HfTiN2 [C2/m], C2/m order / TPSS (remark: doubtful: it includes the strain energy of another functional's geometry) / heat of formation -1.82 eV/atom
B2 CoFe [Pm-3m, #221] / RPBE / net spin moment 2.31 μ_B/atom [lab value: saturation moment per atom = 2.35 μB (CuZn type, 0 K, ordered state)]
MgCdAlGa3O8 [R3m, #160] / GGA-PBEsol / heat of formation -2.16 eV/atom
Sb2Se2Te [R3m] / DFT-LDA / mean atomic volume 27.4 Å3/atom [lab value: volume = 28.79 Å³/atom (diffraction)]
hcp Ag [P63/mmc], -1% uniaxial strain along [0001] / DFT-LDA / mean atomic volume 16.3 Å3/atom [lab value: unstrained Ag (P63/mmc): volume = 17.81 Å³/atom (diffraction)]
Ba2AgSb [Fm-3m], -1.5% biaxial strain in the (001) plane / optB88-vdW (remark: without LO-TO splitting) / maximum zone-center phonon frequency (no LO-TO splitting) 94 cm⁻¹
Al2TaNbO8 [Cm] / GGA-PBEsol / hole effective mass mh* harmonically averaged over directions 2.779 mₑ
h-BN, +1.6% uniaxial deformation along [11-20] / HSE06@PBE / calculated energy band gap 4.72 eV [lab value: unstrained BN (h-BN, P63/mmc): band gap = 6.1 eV]
ZrSnSSe3 [P3m1, #156], biaxial ε∥ = +1%, (0001) plane / PBE+D3(BJ) / calculated direct gap Eg,dir 0.948 eV
Zn4S2SeTe [Pmm2], -3% biaxial strain in the (010) plane / GGA-PBEsol (remark: without LO-TO splitting) / maximum zone-center phonon frequency (no LO-TO splitting) 317 cm⁻¹
BaSrTi2O6 [P4/mmm, #123] / CHGNet 0.3.0+D3(BJ) (machine-learned potential) / mean atomic volume 12.4 Å3/atom
YAl5N6 [P3m1, #156], biaxial ε∥ = +4.5%, (11-20) plane / GGA-PBE / E(ε) − E(0) 49.87 meV per atom / average of the two in-plane principal stresses (tension taken as positive) 14.57 GPa
GeC3O8 [C2, #5], +3% uniaxial deformation along [100] / r²SCAN / calculated energy band gap 5.01 eV
TiGe2TaO6 [P4/mmm, #123] / GGA-PBEsol / mean atomic volume 12.1 Å3/atom
Co2SiO4 [Fd-3m, #227], biaxial ε∥ = -1.5%, (001) plane / rigid-ion Morse (force field) / E(ε) − E(0) 4.187 meV per atom / average of the two in-plane principal stresses (tension taken as positive) -4.761 GPa
Ga4SeS3 [Pm] / PBE+SOC (remark: doubtful: it includes the strain energy of another functional's geometry) / heat of formation -0.57 eV/atom
ordered Sn0.2Si0.8C [R3m, #160] / r²SCAN / calculated energy band gap 1.39 eV
SrAl4 [I4/mmm], +3% uniaxial strain along [001], other dimensions held / revPBE+D3(BJ) (remark: doubtful) / density of states N(E) averaged over approximately EF ± 0.2 eV 0.253 states/eV per atom
TiO2 [Fd-3m, #227], under uniaxial strain of -2.4% in the [001] direction, other dimensions fixed / GGA-PBE / calculated energy band gap 3.30 eV [lab value: unstrained TiO2 (anatase, I41/amd): band gap = 3.2 eV]
Pb2ZrHfO6 [Pmm2], +1% biaxial strain in the (001) plane / r²SCAN / mean atomic volume 14.5 Å3/atom
ordered Mg0.5Zn0.5O [Pmc2_1, #26] / PW91 / calculated direct gap Eg,dir 2.168 eV [lab value: Mg0.5Zn0.5O (alloy, P63mc): band gap = 4.5 eV (film)]
ordered Cd0.5Zn0.5S [P-4m2, #115] / GGA-PBEsol / mean atomic volume 22.2 Å3/atom
ordered AlSb0.5As0.5 [Ima2, #46] / DFT-LDA / hole effective mass mh* harmonically averaged over directions 0.187 mₑ
WMoS2Se2 [P-6m2], +1% biaxial strain in the (0001) plane, other dimensions held / PBE+D3(BJ) / average distance from each atom to its closest neighbor 2.474 Å / shortest S–neighbor distance in the first coordination shell 2.428 Å / distance from sulfur to the furthest atom in its first coordination sphere 2.428 Å
Hf2Ti3N5 [R-3m], +2% biaxial strain in the (0001) plane / CHGNet 0.3.0 (machine-learned potential) / mean atomic volume 10.6 Å3/atom
rock-salt ZrN [Fm-3m] / r²SCAN / compression modulus 264 GPa [lab value: bulk modulus = 249 GPa (cubic rocksalt)]
ordered Li0.8Na0.2F [I4/mmm, #139], sheared by +2.25% between the [001] and [100] axes / vdW-DF-cx / average electron effective mass 0.79 mₑ
PdFeCoNi [Pmmm, #47] / SevenNet-0 (machine-learned potential) / heat of formation 0.03 eV/atom
PbO, nanosheet, strained +0.5% along both in-plane axes / PW91 / calculated energy band gap 2.72 eV
Ru3Cu3Al2 [R-3m] / r²SCAN / net spin moment 0.37 μ_B/atom
GeSb2Te4, nanosheet, -1% in-plane uniaxial strain perpendicular to the shortest lattice vector / LDA (VWN) / calculated direct gap Eg,dir 0.510 eV
NbNO [I4_1md, #109], +1% uniaxial deformation along [110] / GGA-PBE / E(ε) − E(0) 0.720 meV per atom / uniaxial stress σ (positive in tension) 1.762 GPa